DFT results

[HSE06+D3(BJ)] Tl2Ga2Se3Te (space group R3m): mean electron mass = 0.08 electron masses
[PET-OMAD-S (machine-learned potential)] Ga2BP3 (space group I-4m2) (remark: without LO-TO splitting): top optical phonon = 644 cm⁻¹
[HSE12] CaNbO3 (space group R3c): theoretical band gap = 0.00 eV
[r2SCAN meta-GGA] Pd6Cu2AuZn3 (space group Cmmm) (remark: doubtful): energy of mixing from Pd2AuZn and Pd2CuZn in the P4/mmm structure = 18.86 meV/atom
[r2SCAN meta-GGA] K2TlVSe4 (space group I-42m), +2% uniaxial strain along [001]: volume = 31.0 Å³ per atom
[rVV10] InBPAs (space group Pmm2): density of states within about 0.2 eV of the Fermi level = 0.102 states/eV per atom
[HSE06 hybrid DFT] AgInGa4Te4Se4 (space group P-42m): density = 5.407 g/cm³, mean distance to the nearest neighbour = 2.544 Å, lattice constant a = 5.750 Å, lattice constant c = 12.34 Å, mean distance from Te to its 3 nearest neighbours = 2.705 Å
[DFT (PBEsol)] TiSi3C4 (space group P3m1), +1.6% uniaxial strain along [1-100]: theoretical smallest direct gap = 1.364 eV
[HSE06 hybrid DFT] SmIrPt (space group Imma): density of states within about 0.2 eV of the Fermi level = 0.761 states/eV per atom, spin polarisation near the Fermi level = 35.12 %, largest spin moment on one atom = 5.235 μB
[DFT (PBEsol)] InGaScAsS3 (space group Cm) (remark: doubtful): static permittivity = 12.3
[PET-OMat-S (machine-learned potential)] MgZn4SSe4 (space group R3m), at 3 GPa: volume = 22.4 Å³ per atom
[SCAN] D03 triiron aluminide, +1% biaxial strain in the (001) plane: net moment = 1.82 μB per atom [expt.: unstrained Fe3Al (Fm-3m): saturation moment per atom 1.3 μB]
[PBEsol+SOC] Ba2CrO4 (space group I4/mmm), on the lattice of Ba2MoO4: theoretical band gap = 0.00 eV
[r2SCAN meta-GGA] ordered In0.5Al0.5P (space group P-4m2), +3% biaxial strain in the (100) plane: theoretical smallest direct gap = 1.466 eV [expt.: In0.5Al0.5P (alloy, F-43m): smallest direct gap 2.69 eV (film, 5 K)]
[HSE06 hybrid DFT] CsCl-type TiRu, -4.5% uniaxial strain along [111], other dimensions held: theoretical band gap = 0.00 eV [expt.: unstrained TiRu (B2, Pm-3m): band gap 0 eV (a metal, no gap)]
[optB86b-vdW] Hf6NiAl2 (space group P-62m) (remark: doubtful: it includes the strain energy of another functional's geometry): energy of formation = -0.34 eV per atom
[DSH] BaPb3S4 (space group Cmmm), +1.6% uniaxial strain along [010]: theoretical band gap = 1.51 eV
[r2SCAN meta-GGA] ZrCu3S4 (space group I-42m): volume = 19.4 Å³ per atom
[DFT-LDA] K2MgBrClI2 (space group Immm): highest zone-centre vibration of the computed cell = 319.8 cm⁻¹, hole mass (harmonic mean over directions) = 1.084 m_e
[PET-MAD-S 1.6 (machine-learned potential)] HfTaTi2N2 (space group Pm): bulk modulus = 201 GPa
[r2SCAN meta-GGA] Rb2KAt3 (space group P-3m1): volume = 52.3 Å³ per atom
[GFN1-xTB (tight binding)] GeSi6C (space group R3m), at 5 GPa: volume = 18.9 Å³ per atom
[HSE06 hybrid DFT] CsH2N (space group Cm), +2% biaxial strain in the (100) plane: volume = 20.0 Å³ per atom
[HSE06 hybrid DFT] orthorhombic nickel monogermanide (space group Pnma), +1% uniaxial strain along [001]: density of states within about 0.2 eV of the Fermi level = 0.205 states/eV per atom, energy relative to the unstrained cell = 0.368 meV/atom, uniaxial stress, positive in tension = 1.341 GPa
[r2SCAN meta-GGA] Mg2NbO3 (space group Immm), on the lattice of Mg2VO3: mean distance to the nearest neighbour = 2.037 Å, mean distance from the Nb site to its 6 nearest neighbours = 2.207 Å
[DFT (PBEsol)] Hg3Zn3S2Te4 (space group P3m1): shear modulus (Hill average) = 16.85 GPa, Young's modulus (Hill average) = 45.38 GPa, elastic constant C11 = 68.35 GPa, elastic constant C12 = 38.66 GPa, elastic constant C13 = 34.04 GPa, elastic constant C33 = 95.55 GPa
[optB88-vdW] Cs2TiBr4Cl2 (space group I4/mmm): elastic constant C33 = 22.60 GPa, elastic constant C44 = 10.22 GPa, Poisson's ratio (Hill average) = 0.279, longitudinal speed of sound in a polycrystal = 2.545 km/s, transverse speed of sound in a polycrystal = 1.409 km/s, elastic Debye temperature = 145.9 K
[r2SCAN meta-GGA] CuInSiS4 (space group I-4), +1% biaxial strain in the (001) plane: lattice constant a = 5.652 Å, lattice constant c = 9.624 Å, density = 3.615 g/cm³, mean distance to the nearest neighbour = 2.210 Å, shortest distance from Cu to its first shell of neighbours = 2.306 Å, longest distance from Cu to its first shell of neighbours = 2.306 Å
[r2SCAN meta-GGA] CsCl-type RhIn, -3% biaxial strain in the (001) plane: lowest optical phonon at the zone centre (negative if imaginary) = 169.9 cm⁻¹
[r2SCAN meta-GGA] SrTiF6 (space group Fm-3m) (remark: doubtful): hole mass (harmonic mean over directions) = 6.456 m_e
[HSE06 hybrid DFT] CaFeO2 (space group P4/mmm): lowest optical phonon at the zone centre (negative if imaginary) = -179.3 cm⁻¹
[r2SCAN meta-GGA] LaAgSb2 (space group P4/nmm): lowest optical phonon at the zone centre (negative if imaginary) = 40.15 cm⁻¹